DFT results

compound  space group  functional  volume [Å³/atom]  measured
AgCsO  I4/mmm, no. 139  r2SCAN+rVV10  26.2  volume 26.96 Å³/atom (diffraction)
CoBaF4  Cmc21, no. 36  DFT-PBE  15.5  volume 15.11 Å³/atom (296 K, diffraction)
CsIF  I4/mmm, no. 139  r2SCAN+rVV10  33.1  -
Ni2CoMnB4  Pmm2, no. 25  DFT-r2SCAN  8.0  -
LaLu(BO3)2  R-3  DFT-r2SCAN  12.5  -
Tc2Ni2Ba3O12  R3m, no. 160  r2SCAN+U  13.2  -
AgMgLa  P-62m, no. 189  DFT-PBE  26.5  -
NiLaBa2O5  Ima2, no. 46  DFT-r2SCAN  16.1  -
Li3CoO4  Pmn21  r2SCAN+U  10.2  -
Y2CoZn  Fm-3m  DFT-PBE  20.8  -
Ru3Sr4O12  R-3, no. 148  DFT-r2SCAN  12.5  -
MoKrI3  P-6m2, no. 187  r2SCAN+rVV10  37.9  -